DD-r2SCANH predicts that a neutral Cu interstitial in ScPbIO6 (P312) (27-atom cell) (remark: doubtful: a hybrid seldom loses a moment, so this one has probably kept a false state from its start) has a calculated largest eigenvalue gap in the neighborhood of the Fermi level of 1.827 eV, a calculated energy of the lowest unoccupied state relative to the highest occupied state of 0.000 eV, a net magnetic moment of the simulation cell (spin only) of 0.000 μ_B and a largest atomic spin magnetic moment of 0.000 μ_B.
HSE gives Co substituting for Ga (site 1 of 2) in hexagonal Ga2S3 (P61) (1 in 12) a calculated largest eigenvalue gap in the neighborhood of the Fermi level of 1.517 eV, a calculated energy of the lowest unoccupied state relative to the highest occupied state of 1.304 eV, a net magnetic moment of the simulation cell (spin only) of 4 μ_B and a largest atomic spin magnetic moment of 2.601 μ_B. As measured, undoped Ga2S3 (Cc) has a band gap of 3.2 eV.
N12-SX predicts that Ge$_{\mathrm{Si}}$ in MnAlSi (I4mm) (1 out of 16) has a calculated largest eigenvalue gap in the neighborhood of the Fermi level of 2.128 eV and a calculated energy of the lowest unoccupied state relative to the highest occupied state of 2.128 eV.
HSE12 gives S$_{\mathrm{O}}$ (4-fold site) in Cu$_2$WO$_5$ (C2/m) (1 out of 20) (remark: doubtful) a calculated largest eigenvalue gap in the neighborhood of the Fermi level of 3.204 eV.
B1WC predicts that neutral Se$_{\mathrm{Hg}}$ (next to 2 Se) in Cs$_2$Hg$_3$Se$_4$ (C2/m) (supercell of 36 atoms) has a calculated largest eigenvalue gap in the neighborhood of the Fermi level of 2.031 eV and a calculated energy of the lowest unoccupied state relative to the highest occupied state of 2.031 eV. Experimentally, undoped Cs2Hg3Se4 (Ibam) has a band gap of 2.6 eV.
HSE gives Cl$_{\mathrm{Ge}}$ in antifluorite dimagnesium germanide (Fm$\bar{3}$m) (1 out of 16) a calculated largest eigenvalue gap in the neighborhood of the Fermi level of 0.419 eV and a calculated energy of the lowest unoccupied state relative to the highest occupied state of 0.000 eV. Measurements on undoped Mg2Ge (antifluorite, Fm-3m) find a band gap of 0.54 eV (298 K).
r2SCAN+D4 predicts that neutral Va$_{\mathrm{S}}$ (site 3 of 3) in Cd$_2$Zn$_4$S$_3$Se$_3$ (P3m1) (supercell of 48 atoms) has a calculated largest eigenvalue gap in the neighborhood of the Fermi level of 1.337 eV and a calculated energy of the lowest unoccupied state relative to the highest occupied state of 1.337 eV.
HSE gives Cd$_{\mathrm{In}}$ (6-fold site) in inverse spinel magnesium indate (Imma) (1 out of 8) a calculated largest eigenvalue gap in the neighborhood of the Fermi level of 1.687 eV, a calculated energy of the lowest unoccupied state relative to the highest occupied state of 0.227 eV, a net magnetic moment of the simulation cell (spin only) of 1 μ_B and a largest atomic spin magnetic moment of 0.269 μ_B.
HSE predicts that neutral Va$_{\mathrm{Rb}}$ in RbMgAuTe$_2$ (C2/m) (supercell of 30 atoms) has a calculated largest eigenvalue gap in the neighborhood of the Fermi level of 2.620 eV and a calculated energy of the lowest unoccupied state relative to the highest occupied state of 0.000 eV.
PBEsol0 predicts that Ta substituting for Zr (site 2 of 4) in Zr4S7Se (P3m1) (1 in 12) (remark: doubtful) has a calculated largest eigenvalue gap in the neighborhood of the Fermi level of 0.645 eV, a net magnetic moment of the simulation cell (spin only) of 0.500 μ_B and a largest atomic spin magnetic moment of 0.141 μ_B.
GW (G₀W₀@r2SCAN) gives Cu$_{\mathrm{Si}}$ in silicon(IV) oxide (SiO$_2$) (P6$_3$22) (1 out of 12) a calculated largest eigenvalue gap in the neighborhood of the Fermi level of 4.014 eV and a calculated energy of the lowest unoccupied state relative to the highest occupied state of 2.779 eV. Experimentally, undoped SiO2 (amorphous, fused silica) has a band gap of 8.9 eV.
GGA-PBEsol predicts that Ag substituting for Sc in delafossite ScCuO2 (R-3m) (14.3% Ag) has a calculated largest eigenvalue gap in the neighborhood of the Fermi level of 2.175 eV and a calculated energy of the lowest unoccupied state relative to the highest occupied state of 0.145 eV. Measurements on undoped ScCuO2 (3-layer polytype, R-3m) find an optical gap of 3.88 eV (powder, UV-vis absorption spectra).
HSE predicts that Cl substituting for Se (3-fold site) in Ga5P3Se3 (Pm) (1 in 9) has a calculated largest eigenvalue gap in the neighborhood of the Fermi level of 1.431 eV and a calculated energy of the lowest unoccupied state relative to the highest occupied state of 0.000 eV.
HSE predicts that neutral Va$_{\mathrm{Ag}}$ (site 1 of 4) in trisilver arsenate (Ag$_3$AsO$_4$) (P$\bar{1}$) (supercell of 32 atoms) (remark: doubtful: a missing or small moment may come from starting with too little spin, or none) has a calculated largest eigenvalue gap in the neighborhood of the Fermi level of 1.408 eV and a calculated energy of the lowest unoccupied state relative to the highest occupied state of 0.000 eV. Experimentally, undoped Ag3AsO4 (P-43n) has a band gap of 1.6 eV (powder).
DD-PBE0 predicts that Co$_{\mathrm{Cu}}$ in CuBS$_2$ (I$\bar{4}$2d) (1 out of 8) (remark: doubtful: the run may have ended in a false, metastable or unconverged electronic or spin state) has a calculated largest eigenvalue gap in the neighborhood of the Fermi level of 1.040 eV and a calculated energy of the lowest unoccupied state relative to the highest occupied state of 0.000 eV. In experiments on CuBS2 (I-42d), the optical gap is 3.61 eV (at an unstated temperature, by diffuse reflectance, on a powder).
HSE predicts that Zn$_{\mathrm{Ca}}$ in titanite-type CaGe$_2$O$_5$ (C2/c) (1 out of 4) has a calculated largest eigenvalue gap in the neighborhood of the Fermi level of 4.358 eV and a calculated energy of the lowest unoccupied state relative to the highest occupied state of 4.358 eV.